Simulation summary

We ran r2SCAN on HfNb2MoC4 (C2/m, No. 12) (uniaxial [001] strain of -0.75%) and found that its volume is 11.2 Å³ per atom.
When Ti3FeRh2 (P4/mmm) is calculated with PBEsol, the energy of formation is -0.66 eV per atom.
When Pt3AgCu4 (Pmm2, No. 25) is calculated with optB88-vdW, the density of states within about 0.2 eV of the Fermi level is 0.472 states/eV per atom.
We ran HSE06 on Cd2Hf7O16 (R-3, No. 148) and found that its calculated band gap is 4.33 eV.
We ran r2SCAN on Ge2HgS2Te (P-3m1) and found that its energy of formation is -0.04 eV per atom.
When Ga4NP2As (Cm, No. 8) (uniaxial [001] strain of -1.5%) is calculated with HSE06, the calculated band gap is 0.56 eV.
We ran HSE06 on Mg4ZnSeTe4 (Cm) (+1.5% biaxial strain in the (001) plane) and found that its mean electron mass is 0.18 electron masses.
We ran LDA on Pb3SeTe2 (P-3m1, No. 164) and found that its energy of formation is -0.41 eV per atom.
We ran BLYP on MnRhAgSn (F-43m, No. 216) and found that its density of states within about 0.2 eV of the Fermi level is 0.605 states/eV per atom, its mean Fermi velocity is 5.131 10⁵ m/s, its spin polarisation near the Fermi level is -17.58 % and its largest spin moment on one atom is 3.795 μB.
We ran HSE06 on C-type lutetium pyrosilicate ([001]–[010] shear strain: +1.12%) and found that its mean electron mass is 0.47 electron masses.
When TaSn2S2Se4 (Cm, No. 8) is calculated with LDA, the density of states within about 0.2 eV of the Fermi level is 0.211 states/eV per atom.
When Cr4AgHgSe8 (F-43m) is calculated with PBEsol+DMFT, the largest lasting moment of a d shell in the paramagnet is 3.244 μB and the largest instantaneous moment of a d shell is 3.461 μB.
When LiNaPb2Cl6 (R3, No. 146) is calculated with LDA, the mean electron mass is 1.25 electron masses.
We ran r2SCAN on Nb2Ti3V4 (P-3m1) (-1% biaxial strain in the (0001) plane) and found that its density of states within about 0.2 eV of the Fermi level is 1.255 states/eV per atom, its energy relative to the unstrained cell is 1.757 meV/atom and its mean in-plane stress, positive in tension is -1.621 GPa.
When Y2Zn2Cd (P4/mbm, No. 127) is calculated with r2SCAN (remark: doubtful), the density of states within about 0.2 eV of the Fermi level is 0.733 states/eV per atom.
When scandium niobate (Cmmm, No. 65) (uniaxial [100] strain of -0.8%) is calculated with HSE06, the calculated smallest direct gap is 3.787 eV and the hole mass (harmonic mean over directions) is 1.887 m_e. In experiments on unstrained ScNbO4 (monoclinic wolframite-type, P2/c), the band gap is 4.8 eV (powder, UV-vis diffuse reflectance).
When CuNi5Sb2 (I4/mmm, No. 139) is calculated with PBEsol, the volume is 12.7 Å³ per atom.
We ran sX-LDA on CuAsO4 (C2/m, No. 12) and found that its calculated smallest direct gap is 2.698 eV.
We ran HSE06 on Al4TeSe5 (C2) and found that its calculated smallest direct gap is 1.728 eV and its median energy of the optical transitions is 5.296 eV.
When Ti6Nb3FeRu2 (Cmmm, No. 65) (uniaxial [100] strain of -4.5%) is calculated with HSE06, the density of states within about 0.4 eV of the Fermi level is 0.542 states/eV per atom, the energy relative to the unstrained cell is 14.74 meV/atom and the uniaxial stress, positive in tension is -7.061 GPa.
When Ni5Al6 (Immm, No. 71) is calculated with PET-OMat-S (machine-learned potential), the shear modulus (Hill average) is 70.99 GPa, the Young's modulus (Hill average) is 182.4 GPa, the Poisson's ratio (Hill average) is 0.285, the longitudinal speed of sound in a polycrystal is 6.628 km/s, the transverse speed of sound in a polycrystal is 3.635 km/s and the elastic Debye temperature is 515.9 K.
We ran WC on CsCrSe2 (R-3m, No. 166) and found that its Poisson's ratio (Hill average) is 0.256, its longitudinal speed of sound in a polycrystal is 3.928 km/s, its transverse speed of sound in a polycrystal is 2.249 km/s and its elastic Debye temperature is 253.5 K.
When Ba2Ir3O8 (C2/m) is calculated with r2SCAN, the shortest distance from Ir to its first shell of neighbours is 1.996 Å and the longest distance from Ir to its first shell of neighbours is 2.100 Å.
We ran DD-r2SCANH on Al4PBiSb2 (I-42m, No. 121) and found that its calculated band gap is 1.29 eV.